Computed values

When Lu4Ag2LiCuS8 (Cm) (-2.25% biaxial strain in the (001) plane) is calculated with PBEsol+D3(BJ), the hole mass (harmonic mean over directions) is 0.435 m_e.

When HfPdSe4 (P2/m) (+3% biaxial strain in the (100) plane) is calculated with DFT-PBE (remark: doubtful), the density of states within about 0.2 eV of the Fermi level is 0.227 states/eV per atom.

We ran DFT-PBEsol on MgGeO3 ilmenite (at 1.5 GPa) and found that its volume is 9.7 Å³/atom. In experiments on MgGeO3 (R-3) at ambient pressure, the volume is 9.67 Å³/atom (diffraction).

We ran vdW-DF-C09 on CoCu3 (Cmmm) (remark: doubtful: it includes the strain energy of another functional's geometry) and found that its energy of formation is 0.12 eV/atom.

When TiPd2Mg (P4/mmm) is calculated with DFT-PBEsol, the energy of formation is -0.63 eV/atom.

We ran DFT-PBE on Ta3WC2N2 (Cm) (+2.4% biaxial strain in the (100) plane, other dimensions held) and found that its density of states within about 0.2 eV of the Fermi level is 0.420 states/eV per atom, its energy relative to the unstrained cell is 30.05 meV/atom and its mean in-plane stress, positive in tension is 17.37 GPa.

When ordered In1.5Al0.5NSb (Pmm2) (on the lattice of Ga3AlN2Sb2) is calculated with DFT-PBEsol (remark: doubtful: the k-mesh, or the interpolation on it, may be too coarse), the density of states within about 0.2 eV of the Fermi level is 0.285 states/eV per atom.

We ran PET-OMat-S+D3(BJ) (machine-learned potential) on ordered Ga0.5Al0.5Sb (P3m1) and found that its volume is 29.0 Å³/atom.